Simulation summary

[HSE12s] silicon disulfide, nanosheet, two monolayers stacked with a 180° twist, sulfur above sulfur: calculated band gap = 2.21 eV
[SevenNet-l3i5 (machine-learned potential)] Au1 Cu1 In2 Pt4 in P4/mmm, m/n superlattice, m = 1, n = 1: VRH shear modulus G = 37.10 GPa, Hill-averaged Young's modulus = 103.7 GPa, Hill-averaged Poisson ratio = 0.397, polycrystalline P-wave velocity = 3.697 km/s, polycrystalline transverse sound velocity = 1.526 km/s, Debye temperature ΘD from the average sound velocity = 201.7 K
[r²SCAN+rVV10] Ag3 Al2 Cu3 in Pmm2, m/n superlattice, m = 1, n = 1: calculated band gap = 0.00 eV
[r²SCAN] Au3 Hf1 Rh1 Ti1 in P4mm, m/n superlattice, m = 1, n = 1: DOS within ~0.4 eV of EF = 0.570 states/eV per atom
[SOGGA] Na2 S1 Se1 Sr1 in P-3m1, m/n superlattice, m = 2, n = 2: directionally averaged hole effective mass (harmonic mean) = 0.686 m_0
[r²SCAN+D3(BJ)] Sb2SSe2, sheet, two layers, parallel, Se over S: ionization energy = 5.33 eV
[GGA-PBEsol] Ti2RhAu3 in P4mm: DOS within ~0.4 eV of EF = 0.661 states/eV per atom
[GGA-PBEsol] Fe2 Ge3 Mn4 Pb3 in Pmmm, m/n superlattice, m = 1, n = 1: average distance from Pb to its 6 nearest neighbors = 2.658 Å
[GGA-PBEsol] Hf2 Si2 Ta1 W1 in P21/m, m/n superlattice, m = 4, n = 4: DOS within ~0.4 eV of EF = 0.307 states/eV per atom
[GGA-PBEsol] Sr2AgPdAu8 in P-6m2, 1 + 1 superlattice: volume per atom = 20.3 Å^3/atom
[PBEsol+DMFT] Nb1 S4 W1 in R-3m, m/n superlattice, m = 1, n = 1: maximum long-time d-shell magnetic moment in the paramagnetic phase = 0.115 μB, largest instantaneous d-electron local moment = 1.669 μB, quasiparticle mass enhancement factor m*/mb = 1.051
[HSE] InBr in Fm-3m: calculated band gap = 1.93 eV [experimental value: InBr (Cmcm): band gap 2.13 eV (an indirect exciton gap, at 2 K, by wavelength-modulated absorption, on a single crystal)]
[PET-MAD-S 1.6+D3(BJ) (machine-learned potential)] Sr4CuAuBi2 in P4/mmm, 1 + 1 superlattice: formation enthalpy = -0.76 eV/atom
[GW (G0W0 from r²SCAN)] Ag1 Au1 C4 Rb2 in Pmmm, m/n superlattice, m = 1, n = 1: calculated band gap = 3.90 eV
[HSE] Pb2CdHgS3Se in R3m, 2 + 2 superlattice: calculated band gap = 0.84 eV
[MACE-MPA-0 (machine-learned potential)] HfFeIr2Co2AlGa in P-4m2, 1 + 1 superlattice: bulk modulus B = 211 GPa